Simulation summary

TaNbP2 (space group P-6m2) by PET-OMat-S (machine-learned potential) (remark: doubtful: it relaxed to a cell whose proportions differ from the given one's by over 8%; without LO-TO splitting) → highest Γ-point phonon frequency 373 1/cm
Sn₃Y (space group Fm3̄m, No. 225) by r²SCAN (remark: without LO-TO splitting) → highest Γ-point phonon frequency 100 1/cm
Zn₃Hg₅S₇Se (space group P3m1, No. 156) by PET-OMat-S (machine-learned potential) → E_f -0.3 eV per atom
trigonal elemental selenium (space group P3₂21, No. 154), P = 6 GPa by PET-OMAD-S+D3(BJ) (machine-learned potential) → volume 20 Å³/atom; vs experiment: Se (P3121) at ambient pressure: volume 26.10 Å³/atom (diffraction)